First-principles data

With HSE06, we obtain for γ-TiAl (space group P4/mmm) a volume of 16 Å³ per atom.

With LDA, we obtain for AlB2Sb3 (space group #156) a volume of 21 Å³ per atom.

With PET-OMAD-S (machine-learned potential), we obtain for IrB (space group #109) a volume of 10 Å³ per atom.

Calculations on corundum V2O3 (space group #167) (+2% biaxial strain in the (11-20) plane) with PET-OMat-S (machine-learned potential) (remark: doubtful: it relaxed to a cell whose proportions differ from the given one's by over 8%) yield a volume of 11 Å³ per atom. Experimentally, unstrained V2O3 (R-3c) has a volume of 9.91 Å³/atom (diffraction).

With PET-OMat-S+D3(BJ) (machine-learned potential), we obtain for Sn4HfS3Se7 (space group #156) a volume of 24 Å³ per atom.

Calculations on TiC (space group #139) with BEEF-vdW yield a volume of 10 Å³ per atom. In the lab, TiC (Fm-3m) shows a volume of 10.13 Å³/atom (diffraction).

Calculations on PbSrSb2O4Cl2 (space group #38) with HISS+SOC yield a volume of 19 Å³ per atom.

Calculations on Sn2PbMgTe4 (space group #10) (+4.5% biaxial strain in the (001) plane) with r²SCAN yield a volume of 33 Å³ per atom.

With r2SCAN+D3(BJ), we obtain for SnZrSSe3 (space group #156) (at 0.5 GPa) a volume of 25 Å³ per atom.

Calculations on Pb2CaSbBr2Cl (space group P4/mmm) with r²SCAN yield a volume of 34 Å³ per atom.

With PBEsol, we obtain for In3CuP2S2 (space group #115) a volume of 23 Å³ per atom.

Calculations on CdPb6Te7 (space group #139) with PBEsol yield a volume of 33 Å³ per atom.

Calculations on ScTaP (space group P4/nmm) with MACE-MPA-0 (machine-learned potential) yield a volume of 17 Å³ per atom.

With TM, we obtain for AuZrGe2 (space group #123) a volume of 17 Å³ per atom.

With LDA, we obtain for ordered MoSe0.5Te1.5 (space group #6) (-1.5% uniaxial strain along [100]) a volume of 23 Å³ per atom.

Calculations on AsGaO2S (space group #99) with vdW-DF2 yield a volume of 16 Å³ per atom.

With MACE-MPA-0 (machine-learned potential), we obtain for antifluorite K2O a volume of 23 Å³ per atom. Experiment gives it a volume of 22.22 Å³/atom (diffraction).

With r2SCAN+D3(BJ)-ATM+SOC, we obtain for SnCu2Cl6 (space group #146) (-1.5% biaxial strain in the (0001) plane) a volume of 23 Å³ per atom.

Calculations on SnCuPtMg (space group #216) with r²SCAN yield a volume of 16 Å³ per atom.

Calculations on Sn3As2S6 (space group #147) with LDA yield a volume of 24 Å³ per atom.

With HSEsol, we obtain for Cu2TlAlSe2S2 (space group P1) a volume of 21 Å³ per atom.

Calculations on Bi2SiO5 (space group #36) with MACE-MPA-0 (machine-learned potential) yield a volume of 15 Å³ per atom.

Calculations on VTiHfN3 (space group #156) (-0.8% biaxial strain in the (0001) plane) with HSE06 yield a volume of 10 Å³ per atom.

With LAK, we obtain for ZrScP2 (space group #166) a volume of 19 Å³ per atom.

Calculations on Sn2Sb2Te4Se (space group #8) with PBEsol+D3(BJ) yield a volume of 30 Å³ per atom.

With HSE06, we obtain for ordered Ge0.25Si0.75 (space group #122) a volume of 21 Å³ per atom.

With HSE06, we obtain for Zn4AgInLa6 (space group #139) (-1.2% uniaxial strain along [001]) a volume of 28 Å³ per atom.

With MS1, we obtain for Au2Cu2SnSb (space group I4mm) a volume of 18 Å³ per atom.

Calculations on ZnRuNa2C6N6 (space group #225) with r²SCAN yield a volume of 18 Å³ per atom.

With mBEEF, we obtain for GaPt2Zr (space group #194) a volume of 17 Å³ per atom.

Calculations on SnTi2Sr3O9 (space group #164) (-3.6% uniaxial strain along [11-20]) with PBEsol yield a volume of 12 Å³ per atom.

With rMS-RPBEl, we obtain for Al2CS (space group #122) a volume of 16 Å³ per atom.